Computed values

When TiVO4 (space group Cmmm) is calculated with LDA, the unit-cell edge length a is 6.375 angstrom, the unit-cell parameter b is 6.437 angstrom, the unit cell dimension c is 2.849 angstrom, the crystal density is 4.625 g/cm³, the avg. NN distance rNN is 1.902 angstrom and the shortest interatomic contact is 1.894 angstrom.

We ran r2SCAN on a neutral H interstitial defect in CrB-type BNi (24-atom supercell) and found that its DOS within ~0.4 eV of EF is 0.310 states/eV per atom.

We ran vdW-DF-cx on a MgSeSrTe(11-20) slab (space group R3m, #160) (thickness t = 8.7 Å) and found that its ionization potential (IP) is 4.67 eV.

We ran LDA on a CrHfN2W2(110) slab (space group P4mm, #99) (thickness t = 8.6 Å) (remark: doubtful) and found that its avg. NN distance rNN is 2.064 angstrom, its slab thickness d between the centres of the outermost atoms is 6.851 angstrom and its shortest interatomic contact is 1.909 angstrom.

We ran PBE+D3 on the (111) facet of ceria (CeO2) (space group Fm-3m, #225) (thickness t = 6.2 Å) and found that its ionization potential (IP) is 6.20 eV. As measured, CeO2 (Fm-3m) has an ionisation energy of 7.7 eV (film, (111) face, photoelectron spectroscopy).

We ran LDA on a sheet of WMoS4 (space group Pmmn) (2 layers) and found that its ionization potential (IP) is 5.38 eV.

When a neutral Ni monovacancy in L12 NiPt3 (32-atom supercell) is calculated with PBEsol, the average displacement of first-nearest-neighbor atoms away from the defect site is -0.024 angstrom and the maximum host-atom displacement Δr_max is 0.024 angstrom.

When ordered WS1.5Te0.5 (space group Pmc21, #26) is calculated with PBE+D3(BJ), the theoretical lowest direct bandgap is 1.226 eV.